First-principles data

When Hf₃PtS₃Se₅ (P3m1) (-2% biaxial strain in the (0001) plane) is calculated with rVV10, the V/N is 23.1 Å³/atom.

When CsHS (cesium hydrosulfide) (P2₁/m) (-1% biaxial strain in the (010) plane) is calculated with r²SCAN, the longest S–neighbour distance in the first coordination sphere is 1.344 Å.

When BaCuSeF (P4/nmm) is calculated with GGA-PBEsol, the calculated energy gap is 1.31 eV. As measured, BaCuSeF (P4/nmm) has a band gap of 3.0 eV (optical measurement).

When Ga₃Sb₃Te₄Se₂ (P-1) is calculated with r²SCAN, the longest Se–neighbour distance in the first coordination sphere is 3.050 Å.

When Sc₂RhZn₃ (R-3m) is calculated with HSE, the DOS near EF (about ±0.2 eV) is 0.521 states/eV per atom.

When RbKAg₂Se₂ (P-3m1) is calculated with PET-OMat-S+D3(BJ) (machine-learned potential), the single-crystal elastic constant C44 is 14.84 GPa, the ν (Hill average) is 0.256, the isotropic aggregate VP is 3.318 km/s, the vt (polycrystal) is 1.901 km/s and the Debye temperature from elastic wave velocities is 207.4 K.

When HgCd₄Se₅ (R3m) is calculated with HSE, the calculated energy gap is 0.97 eV.

When MgCd₃S₄ (Pmm2) is calculated with r²SCAN, the frequency of the lowest Γ-point optical mode (negative values denote imaginary frequencies) is 47.34 cm⁻¹, the relative permittivity εr (electronic contribution, averaged over directions) is 4.956 and the n∞ (orientational average) is 2.226.

When Sc₂PBi (P6₃/mmc) (+0.5% biaxial strain in the (11-20) plane) is calculated with r²SCAN, the frequency of the lowest Γ-point optical mode (negative values denote imaginary frequencies) is 57.61 cm⁻¹.

We ran r2SCAN+D3(BJ) on SrZnO₂ (strontium zinc oxide) (Pnma) (at 12 GPa) and found that its V/N is 12.1 Å³/atom. As measured, SrZnO2 (Pnma) at ambient pressure has a volume of 13.90 Å³/atom (diffraction).

We ran Hartree-Fock on AgNaCdSiS₄ (I-4) and found that its bulk modulus is 43 GPa.

We ran r²SCAN on YRh₂GeAs (I4mm) and found that its ρ_calc is 8.467 g cm⁻³, its mean nearest-neighbour distance is 2.581 Å, its unit cell dimension a is 4.098 Å, its lattice constant c is 10.33 Å and its ⟨dNN⟩ (Rh site, 4-fold coordination) is 2.453 Å.

When LaAl₂Si₂ (P-3m1) (+3% biaxial strain in the (0001) plane, other dimensions held) is calculated with GGA-PBEsol (remark: without LO-TO splitting), the top zone-centre optical mode is 330 cm⁻¹.

When Rb2AgAlBr6 (Fm-3m) (on the lattice of Rb2AgAlCl6) is calculated with HSE, the calculated energy gap is 2.38 eV.

We ran GGA-PBEsol on Pt2Cu2InSn (I4mm) (remark: without LO-TO splitting) and found that its top zone-centre optical mode is 211 cm⁻¹.

We ran r²SCAN on MgCd₃Hg₂S₆ (P3m1) and found that its calculated direct band gap is 0.793 eV.

When HfIrPdIn (F-43m) is calculated with HSE, the DOS near EF (about ±0.2 eV) is 0.467 states/eV per atom, the Fermi velocity averaged over the Fermi surface is 6.065 10⁵ m/s, the GH is 38.37 GPa, the aggregate Young's modulus Y (VRH) is 107.6 GPa, the single-crystal elastic constant C11 is 197.5 GPa and the single-crystal elastic constant C12 is 177.4 GPa.

We ran GGA-PBEsol on L12 Fe₃Ga and found that its V/N is 11.6 Å³/atom. As measured, it has a volume of 12.45 Å³/atom (diffraction).

When Fr₅CuO₂Po (P4/mmm) (+1.5% uniaxial strain along [110]) is calculated with GGA-PBEsol (remark: doubtful: the gap is so narrow that the bands may be crossed or inverted), the calculated energy gap is 0.14 eV.

When NbVAu₂ (P4/mmm) (+1.5% biaxial strain in the (110) plane, other dimensions held) is calculated with PET-OMat-S (machine-learned potential), the frequency of the lowest Γ-point optical mode (negative values denote imaginary frequencies) is 57.66 cm⁻¹.

We ran HSE on Ca₂AuAg (P4/mmm) and found that its DOS near EF (about ±0.2 eV) is 0.703 states/eV per atom and its Fermi velocity averaged over the Fermi surface is 5.942 10⁵ m/s.

When HfTi₂O₆ (P-31m) is calculated with r2SCANh, the calculated energy gap is 4.00 eV.

We ran rSCAN on Zn2HfTiN4 (P2/m) (remark: doubtful) and found that its mh* (harmonic average over directions) is 0.583 m0.

When Y₄Cu₂LiAgC₂ (I4/mmm) is calculated with BEEF-vdW, the V/N is 19.3 Å³/atom.